Computed values

[LDA] ZnGeN2 (R3m), +1.6% biaxial strain in the (0001) plane: lowest q = 0 optical phonon frequency ν_opt (minus sign if imaginary) = 123.3 cm^-1
[PBE] ordered Zn0.5Cd0.5Cu2O3 (Cm): near-Fermi-level density of states (DOS, window half-width ≈ 0.4 eV) = 0.349 states/eV per atom
[LDA] ordered Ge0.2Si0.8C (I-4m2), +2.4% axial strain along [110] at fixed cross-section (remark: doubtful): conduction-band effective mass = 0.29 m_e
[RPBE] ReRu (R-3m) (remark: doubtful: it includes the strain energy of another functional's geometry): relative total energy (P3m1 phase taken as zero) = 112.2 meV/atom
[PBE+U] ScV3ZnO8 (Cc): volume per atom = 11.5 Å^3/atom
[PBEsol] LaYTa2O8 (P2), -1% biaxial strain in the (010) plane: volume per atom = 12.7 Å^3/atom
[PBEsol] Ta5NbN6 (Cm), +1% uniaxial strain along [100]: E_strain = 1.580 meV/atom, uniaxial normal stress (compression negative) = 4.367 GPa
[PBE+D3(BJ)] ordered Ge0.5Sn2.5N4 (Pm) (remark: doubtful: it includes the strain energy of another functional's geometry): E_f = 0.19 eV atom⁻¹
[PBE] HfTe2, sheet, +3% biaxial strain in its plane: average nearest-neighbour interatomic distance = 2.924 Å, distance between the outermost atomic planes = 3.427 Å, minimum first-shell distance around Hf = 2.924 Å, longest Hf bond length in the first coordination shell = 2.924 Å
[PW91] Cs5RbBr6 (P2/m), -2.4% [100] uniaxial strain (remark: doubtful): harmonic mean of the directional hole effective masses = 1.335 m_e
[MACE-MPA-0 (machine-learned potential)] RhCo2Ni (P3m1): volume per atom = 12.0 Å^3/atom
[HSE06@PBE] ordered Li2Se0.25S0.75 (Pm-3m): calculated electronic band gap = 3.99 eV
[SevenNet-0 (machine-learned potential)] ordered Ba0.5Sr0.5RuO3 (Imm2) (remark: without LO-TO splitting): highest-frequency Γ mode without LO–TO splitting = 518 cm^-1
[MACE-MPA-0 (machine-learned potential)] FeCoPt (C2/m), (100) plane strained biaxially by +2%: volume per atom = 13.5 Å^3/atom
[PBE+D3(BJ)] ordered WS0.25Se1.75 (P3m1), +3.6% [1-100] uniaxial strain: E_strain = 14.30 meV/atom, uniaxial normal stress (compression negative) = 6.400 GPa
[vdW-DF2] CoNi3Si8 (Pmmm): near-Fermi-level density of states (DOS, window half-width ≈ 0.4 eV) = 0.192 states/eV per atom
[PBEsol] NbPtSi2 (Pmmm): E_f = -0.55 eV atom⁻¹
[PBE] Cu2NF (P-4m2), +1.2% [110] uniaxial strain: a-axis length = 2.945 Å, c-axis length = 5.597 Å, calculated density = 5.478 g/cm3, average nearest-neighbour interatomic distance = 1.962 Å, minimum first-shell distance around N = 1.885 Å, longest N bond length in the first coordination shell = 1.885 Å
[RPBE] CaCu5-type YCu5: near-Fermi-level density of states (DOS, window half-width ≈ 0.2 eV) = 0.570 states/eV per atom
[r²SCAN] ordered Si3.5Ge0.5C3 (Cm), P = 2 GPa: calculated electronic band gap = 0.00 eV
[PBE] 14H-SiC (P3m1), +1.5% biaxial strain in the (10-10) plane, other dimensions held (remark: doubtful): E_strain = 7.890 meV/atom
[PBE] AuGaBr4, 2D sheet, with the lattice vectors of AgGaBr4: VBM depth below vacuum = 5.50 eV
[HSE03] wurtzite magnesium monoxide (P6_3mc), (0001) in-plane biaxial strain of +2.25%, no out-of-plane cell relaxation: calculated smallest valence-to-conduction band gap at the same k-point = 4.418 eV [lab value: unstrained MgO (Fm-3m): band gap = 7.83 eV]
[PBEsol] zincblende tantalum(IV) carbide: near-Fermi-level density of states (DOS, window half-width ≈ 0.2 eV) = 0.360 states/eV per atom, mean magnitude of the group velocity on the Fermi surface = 6.948 10⁵ m/s, Hill-averaged shear modulus G_H = 83.21 GPa, isotropic Young's modulus in the Voigt–Reuss–Hill (VRH) scheme = 223.6 GPa, elastic stiffness c11 = 340.1 GPa, elastic stiffness c12 = 187.4 GPa [lab value: TaC (Fm-3m): shear modulus = 216 GPa (room-temperature experiment of Brown et al. 1966), Young's modulus = 560 GPa]
[GFN1-xTB (tight binding)] GeSi5 (I-4m2), P = 1 GPa: volume per atom = 22.1 Å^3/atom
[PBE] Al2TaNbN4O2 (P1), -2.4% uniaxial strain along [100]: longest N bond length in the first coordination shell = 1.975 Å, mean ε_trans = 0.639 %
[LDA] Cu2SBr2 (Pmmm): near-Fermi-level density of states (DOS, window half-width ≈ 0.2 eV) = 0.868 states/eV per atom
[LAK] VTa2NbO8 (Cmm2): near-Fermi-level density of states (DOS, window half-width ≈ 0.4 eV) = 0.186 states/eV per atom, spin polarisation of the electronic states near the Fermi level = 48.48 %, max. atomic spin moment m_s = 2.277 μB
[PBE+U] Mn3Ru4AgO12 (Im-3): max. atomic spin moment m_s = 4.180 μB
[PBE] ordered Sc0.75In0.25N (Pmmm), strained +1.5% in shear between [100] and [010]: calculated smallest valence-to-conduction band gap at the same k-point = 0.691 eV
[PBEsol] cubic cesium trichlorogermanate (Pm-3m): volume per atom = 28.1 Å^3/atom
[PBE] Mg2Zr3O8 (P63mc): E_f = -3.13 eV atom⁻¹